Simulation summary

Calculations on a Bi dopant on an Ir site in iridium ditelluride (space group P-3m1, #164) (site fraction 1/9) with r²SCAN+rVV10 yield an electronic DOS in a window of about ±0.4 eV centered on the Fermi energy of 0.425 states/eV per atom.

Calculations on the (11-20) face of alpha-germanium telluride (t$_{film}$ = 4.2 Å) with DFT (PBEsol) yield a mean nearest-neighbour distance of 2.761 Å, a vertical distance between the film's topmost and bottommost nuclei of 2.224 Å and a separation of the closest pair of atoms of 2.761 Å.

Calculations on a sheet of Mo3Te5Se with DFT (PBEsol) (remark: doubtful: the cell and its end members may not have kept one structure) yield an E$_{mix}$ (reference: MoTe$_2$ and MoSe$_2$ sheets of the same type) of 6.017 meV per atom.

In the lab, In (I4/mmm) shows a mean surface energy of 0.63 J/m² (generally measured just below melting point). With PET-MAD-S 1.6 (machine-learned potential), we obtain for the (111) face of bcc indium (t$_{film}$ = 8.6 Å) a surface energy γ of 0.35 J m⁻².

With r2SCAN meta-GGA, we obtain for a Sn-for-Sb substitution (Sn$_\text{Sb}$) in cubic Nb$_6$BiSb (niobium bismuth antimonide) (space group Pm-3) (1 of 4 replaced) a lattice parameter along the a axis of 5.319 Å, an average nearest-neighbor distance at the 12-coordinate dopant site of 2.969 Å and a volumetric strain based on volume per atom of 0.220 %.

With DFT (PBEsol), we obtain for the (010) face of orthorhombic GeSnO$_4$ (space group Cmmm) (t$_{film}$ = 6.6 Å) a mean nearest-neighbour distance of 1.924 Å, a vertical distance between the film's topmost and bottommost nuclei of 6.034 Å and a separation of the closest pair of atoms of 1.838 Å.

Experimentally, Sn (I41/amd) has a volume of 27.05 Å³/atom (diffraction). Calculations on beta-tin with DFT (PBEsol) yield a mean atomic volume of 26.7 Å3/atom.

With SevenNet-0 (machine-learned potential), we obtain for a nanosheet of tetragonal iron telluride (1L nanosheet) (remark: doubtful: it includes the strain energy of another functional's geometry) a ΔE$_f$ of -0.11 eV/atom.

Calculations on MgCdZn6O8 (space group Cm) with SevenNet-0 (machine-learned potential) yield a compression modulus of 125 GPa.

With DFT-LDA, we obtain for a neutral O vacancy (next to 1 Hf and 3 Sn) in HfSnO4 (space group P21/m) (24-atom cell) a calculated widest band gap in the vicinity of the Fermi level of 1.801 eV and a calculated E$_{gap}$ (HOMO-LUMO) of 1.801 eV.

Calculations on cubic Si$_4$GeC$_3$ (space group P-43m) with r2SCAN meta-GGA yield an electronic DOS in a window of about ±0.4 eV centered on the Fermi energy of 0.090 states/eV per atom.

With HSE03, we obtain for the (001) surface of HfZrO4 (space group P21/c) (8.0 Å film) a calculated energy gap of 4.60 eV.

Calculations on the (10-10) face of trigonal ditantalum nitride (space group P-3m1) (t$_{film}$ = 8.1 Å) with DFT-LDA yield an electronic DOS in a window of about ±0.2 eV centered on the Fermi energy of 0.642 states/eV per atom.

Calculations on P substituting for S in HfSSe (space group P-3m1) (12.5% P) with HSE06 hybrid DFT (remark: doubtful) yield a calculated widest band gap in the vicinity of the Fermi level of 0.761 eV, a total magnetization of the cell of 0.499 Bohr magnetons and a largest local magnetic moment (spin contribution) of 0.080 Bohr magnetons.

With r²SCAN+D3(BJ), we obtain for a nanosheet of monoclinic ZrSSe (space group C2/m) (1L nanosheet) an E$_{vac}$ − E$_{VBM}$ of 6.26 eV.

With PBE+D3(BJ), we obtain for a sheet of 1T-TaSe2 (space group P-3m1) (3 layers) an electronic DOS in a window of about ±0.2 eV centered on the Fermi energy of 0.507 states/eV per atom.

Calculations on a nanosheet of Hg$_6$Si$_2$O$_7$ with PBE+D3(BJ) yield an electron affinity of 3.41 eV.

Calculations on a (110) film of TaC (about 9 Å thick) with DFT (PBEsol) yield a lattice parameter along the a axis of 3.142 Å, a b lattice parameter of 4.443 Å, a mean nearest-neighbour distance of 2.159 Å and a thickness between the outermost atoms of 7.887 Å.

Calculations on GaBAsN (space group Cm) with DFT (PBEsol) yield an arithmetic mean of the Voigt and Reuss shear moduli of 94.82 GPa, a VRH Young's modulus of 233.2 GPa, a highest phonon frequency at q = 0 for the cell used in the calculation of 876.9 cm^-1, a formation energy referenced to the P3m1 phases of GaBN$_2$ and GaBAs$_2$ of 61.59 meV per atom, a ν (Hill average) of 0.230 and a longitudinal wave velocity of the polycrystalline aggregate of 6.926 km s⁻¹.

Experiment gives SnSe2 (P-3m1) an electron affinity of 5.18 eV (n-type). Calculations on a nanosheet of 1T-tin diselenide (space group P-3m1) (5-layer) with HSEsol yield an electron affinity of 5.31 eV.

Calculations on the (11-20) face of NiAs-type chromium antimonide (t$_{film}$ = 4.0 Å) with r2SCAN meta-GGA yield an electronic DOS in a window of about ±0.4 eV centered on the Fermi energy of 0.410 states/eV per atom, a spin polarization ratio near the Fermi energy of 65.63 % and a largest local magnetic moment (spin contribution) of 3.531 Bohr magnetons.

With r²SCAN+rVV10, we obtain for rhombohedral TiCrI$_6$ (titanium chromium iodide) (space group R3) a largest local magnetic moment (spin contribution) of 3.152 Bohr magnetons.

Calculations on monoclinic Cd$_6$Se$_3$Te$_2$S (space group Cm) with vdW-DF-C09 (remark: doubtful: it includes the strain energy of another functional's geometry) yield a formation energy referenced to the R3m phases of Cd$_2$SeTe and Cd$_2$SeS of -2.371 meV per atom.

With DFT (PBEsol), we obtain for a Mn-for-Li substitution (Mn$_\text{Li}$) in rhombohedral NaLiNb$_2$O$_6$ (sodium lithium niobium oxide) (space group R3) (1 of 4 replaced) (remark: doubtful: the moment doesn't fit the electron count, so bands are partly filled on this k-mesh) a total magnetization of the cell of 5.253 Bohr magnetons and a largest local magnetic moment (spin contribution) of 4.374 Bohr magnetons.

Calculations on the (010) surface of orthorhombic NiGe (space group Pnma) (5.2 Å film) with r2SCAN meta-GGA yield an electronic DOS in a window of about ±0.4 eV centered on the Fermi energy of 0.509 states/eV per atom.

Calculations on the (010) surface of Sc2TiSiO7 (space group Cm) (12.9 Å film) with DFT (PBE) yield an electron affinity of 2.32 eV.

Calculations on a nanosheet of monoclinic Sn$_2$AsPCl$_2$ (space group Pm) (3-layer) with r²SCAN+D3(BJ) yield a cleaving energy of 0.35 J m⁻².

Calculations on orthorhombic RbKCu$_2$O$_4$ (rubidium potassium copper oxide) (space group Amm2) with DFT (PBEsol) (remark: doubtful) yield a direction-averaged hole mass m$_h$ (harmonic mean) of 2.406 m_e.

Calculations on GdSc2InO6 (space group P-3m1) with DFT (PBE) yield a largest local magnetic moment (spin contribution) of 6.724 Bohr magnetons.

With DFT (PBE), we obtain for cubic titanium trialuminide a mean atomic volume of 15.7 Å3/atom.

Calculations on Ta2Nb3VN6 (space group P3) with r2SCAN meta-GGA yield a ΔE$_f$ of -1.32 eV/atom.

Calculations on a Zn-for-Ni substitution (Zn$_\text{Ni}$) in tetragonal LaNiBN (space group P4/nmm) (1 of 8 replaced) with r2SCAN meta-GGA yield an electronic DOS in a window of about ±0.4 eV centered on the Fermi energy of 0.427 states/eV per atom.